First-principles data

Crystal & Space group & System & Functional & Volume per atom [Å³ per atom] & measured \\
\hline
WHfSi$_2$ & P2$_1$/m & - & HSE12s & 15 & - \\
Sr2Bi2O2Te3 & C2/m & - & SevenNet-l3i5 (machine-learned potential) & 29 & - \\
NaSrAs & F$\bar{4}$3m & - & r2SCAN & 31 & NaSrAs (P-62m): volume = 27.04 Å³/atom (diffraction) \\
TaHfW$_4$Mo$_2$ & P$\bar{4}$m2 & - & PET-MAD-S 1.6 (machine-learned potential) & 17 & - \\
ScHfRu$_2$ & Immm & - & PET-OMat-S (machine-learned potential) & 17 & - \\
HfPbO4 & I41md & - & r²SCAN+rVV10 & 13 & - \\
Mg$_4$CuAg & P4/mmm & - & MACE-MPA-0 (machine-learned potential) & 19 & - \\
In$_3$GaN$_2$As$_2$ & Cm & -1% isotropic strain within the (010) plane & GAM & 21 & - \\
SrCaAg$_2$ & P4/mmm & - & r2SCAN & 27 & - \\
GaAl$_4$PAs$_4$ & Imm2 & at a pressure of 1.5 GPa & r²SCAN+D3(BJ)-ATM+SOC & 22 & - \\
MgVO$_3$ & Cmcm & [001] axis strained uniaxially by -1% & PET-OMat-S+D3(BJ) (machine-learned potential) & 14 & unstrained MgVO3 (Cmmm): volume = 13.88 Å³/atom (diffraction) \\
Sc4P3N & Pm-3m & - & HSE06 & 17 & - \\